DFT results

crystal & symmetry & case & lab value & functional & remark & result \\
\hline
rhombohedral VHfCN & R3m & -1.5% biaxial strain in the (0001) plane, other dimensions held & - & DFT (PBEsol) & - & mean nearest-neighbor separation 2.113 angstrom; shortest Hf–neighbor distance in the first coordination shell 2.199 angstrom; maximum distance from Hf to its first-shell neighbors 2.207 angstrom \\
orthorhombic TaW$_{3}$S$_{8}$ & Pmm2 & -1% biaxial strain in the (010) plane & - & r2SCAN+D3(BJ) & - & lattice parameter a 3.178 angstrom; b lattice parameter 12.30 angstrom; c lattice constant 5.510 angstrom; crystallographic density D$_{x}$ 7.623 g/cm^3; mean nearest-neighbor separation 2.407 angstrom; shortest W–neighbor distance in the first coordination shell 2.402 angstrom \\
hexagonal BaPtSn & P$\bar{6}$m2 & - & - & PET-MAD-S 1.6 (machine-learned potential) & - & cell volume per atom 30 Å³ per atom \\
orthorhombic IrCu$_{2}$NiAl$_{4}$ & Pmm2 & - & - & r2SCAN meta-GGA & - & computed band gap E$_{g}$ 0.0 eV \\
2H β-GaSe & - & - & highest zone-centre phonon 306.4 cm⁻¹ (hexagonal layered (beta), single crystal, Raman scattering) & DFT-LDA & without LO-TO splitting & top zone-centre optical mode 317 cm^-1 \\
Ca2SiO4 & P21/c & - & - & DFT (PBEsol) & - & computed band gap E$_{g}$ 4.8 eV \\
beta-Ge3N4 & P63/m & +1% biaxial strain in the (0001) plane & - & MACE-MPA-0+D3(BJ) (machine-learned potential) & - & cell volume per atom 13 Å³ per atom \\
rock-salt InSb & - & +0.5% uniaxial strain along [111] & unstrained InSb (F-43m): volume 33.85 Å³/atom (diffraction) & DFT (PBEsol) & - & cell volume per atom 28 Å³ per atom \\
trigonal ordered In$_{0.75}$Al$_{0.25}$N & P3m1 & - & - & PET-OMAD-S (machine-learned potential) & - & cell volume per atom 14 Å³ per atom \\
monoclinic MnPTe$_{3}$ & C2/m & - & - & DFT (PBE) & - & magnetic moment per atom 0.8 μ_B/atom \\
TiMn$_{2}$ Laves phase & - & -1% biaxial strain in the (0001) plane & - & DFT (PBE) & - & DOS within ~0.4 eV of E$_{F}$ 1.307 states/eV per atom; total energy per atom referenced to zero strain 2.801 meV/atom; direction-averaged in-plane stress σ$_{ip}$ (positive for tension) -3.588 GPa \\
tetragonal FeCo$_{2}$Ni & P4/mmm & - & - & DFT (PBE) & - & DOS within ~0.2 eV of E$_{F}$ 0.837 states/eV per atom; spin polarisation in the vicinity of the Fermi level -66.53 %; largest on-site spin moment 2.681 Bohr magnetons \\